Q: What does DFT-PBE give for Pb2SnTiO6 (R3m)?
A: The cell parameter a is 5.742 Å, the c-axis lattice parameter is 14.20 Å, the mass density is 8.316 g/cm3 and the average nearest-neighbor distance ⟨d_NN⟩ is 2.088 Å.

Q: What does DFT (LDA) give for Ni9Pt2Mn (P4/mmm, no. 123) (remark: doubtful: it includes the strain energy of another functional's geometry)?
A: The E_form is 0.0 eV atom⁻¹.

Q: What does DFT-PBEsol give for Nb2S5 (I4/mmm, no. 139) (at 7.5 GPa)?
A: The cell volume per atom is 23 Å³/atom.

Task: estimate the LDA+U result for CuAlTe2 (P3m1, no. 156) (at 4 GPa).
Answer: cell volume per atom 25 Å³/atom

Task: estimate the MACE-MPA-0 (machine-learned potential) result for Cu6B2C3O3 (Pmm2) (remark: without LO-TO splitting).
Answer: highest phonon wavenumber at q = 0 (without LO–TO splitting) 1641 cm⁻¹

Task: estimate the PET-OMat-S+D3(BJ) (machine-learned potential) result for LaScB2S6 (R-3, no. 148).
Answer: E_form -1.3 eV atom⁻¹

Q: What does r²SCAN+D4 give for In4SeS3 (P1, no. 1) (+0.75% biaxial strain in the (001) plane)?
A: The electron band mass is 0.31 m_0.

Q: What does PET-OMat-S (machine-learned potential) give for NiSi (Pmmn, no. 59)?
A: The energy relative to the Pnma phase is 22.89 meV/atom.

Q: What does DFT-PBE give for Mn3Co2Ni (Cmmm, no. 65)?
A: The net magnetic moment μ is 2.1 μ_B/atom.

Q: What does DFT (LDA) give for Cd4SbB3O10 (Cm, no. 8) (-3% biaxial strain in the (010) plane, other dimensions held)?
A: The orientationally averaged effective hole mass (harmonic average) is 2.372 m_0.

Task: estimate the PET-MAD-S 1.6 (machine-learned potential) result for Pb4Ge5C (R3m).
Answer: lowest zone-center optical phonon frequency (negative if imaginary) 17.01 cm⁻¹

Q: What does PET-OMat-S (machine-learned potential) give for FeCo2NiB2 (Fmm2, no. 42) (-2% biaxial strain in the (100) plane)?
A: The ΔE vs. the undeformed cell is 8.940 meV/atom and the mean in-plane stress (negative in compression) is -8.291 GPa.

Q: What does PBE+D3(BJ) give for Pt3Se4Te2 (P-3m1, no. 164) (+0.75% biaxial strain in the (0001) plane)?
A: The cell volume per atom is 21 Å³/atom.

Task: estimate the LDA (VWN) result for hcp Y (P63/mmc) (+1.5% uniaxial strain along [11-20], other dimensions held).
Answer: electronic density of states near the Fermi level (within about 0.2 eV) 2.018 states/eV per atom and Fermi velocity averaged over the Fermi surface 2.557 10⁵ m/s

Task: estimate the DFT-PBEsol result for defect chalcopyrite CdAl2Se4 (I-4, no. 82) (+2.4% biaxial strain in the (001) plane, other dimensions held) (remark: without LO-TO splitting).
Answer: highest phonon wavenumber at q = 0 (without LO–TO splitting) 357 cm⁻¹

Q: What does DFT (LDA) give for a sheet of SnBiSbTe4 (+1% uniaxial strain in its plane, at right angles to a shortest lattice vector)?
A: The conduction band minimum below the vacuum level is 4.7 eV.

Task: estimate the DFT-PBEsol result for LiAuF6 (R-3, no. 148) (+0.8% biaxial strain in the (0001) plane).
Answer: ΔE vs. the undeformed cell 0.091 meV/atom and mean in-plane stress (negative in compression) 0.176 GPa

Q: What does HSE06@PBE give for Li6O2ClBr (P4/mmm, no. 123) (+1% biaxial strain in the (001) plane)?
A: The theoretical E_g is 6.2 eV.

Task: estimate the DFT-PBE result for MoFe (Cmme) (+2% uniaxial strain along [100], other dimensions held).
Answer: electronic density of states near the Fermi level (within about 0.2 eV) 0.751 states/eV per atom, spin polarisation near the Fermi level -0.40 % and largest on-site spin moment 2.269 Bohr magnetons

Task: estimate the DFT-PBEsol result for Ga4Al4P3As5 (Pm) (-1.6% uniaxial strain along [010]) (remark: doubtful).
Answer: electron band mass 0.15 m_0

Q: What does DFT-PBEsol give for LiAgSnNi3O8 (R3m)?
A: The largest on-site spin moment is 0.449 Bohr magnetons.

Task: estimate the DFT-PBEsol result for VHI (P63/mmc) (at 2 GPa).
Answer: net magnetic moment μ 1.0 μ_B/atom

Experiment gives HfSiO4 (I41/amd) a highest zone-centre phonon of 1018 cm⁻¹ (Raman spectroscopy).
Q: What does DFT-PBEsol give for HfSiO4 (C2, no. 5) (remark: without LO-TO splitting)?
A: The highest phonon wavenumber at q = 0 (without LO–TO splitting) is 1146 cm⁻¹.

Task: estimate the DFT-PBE result for Cu2AsBr (P3m1, no. 156).
Answer: E_form 0.0 eV atom⁻¹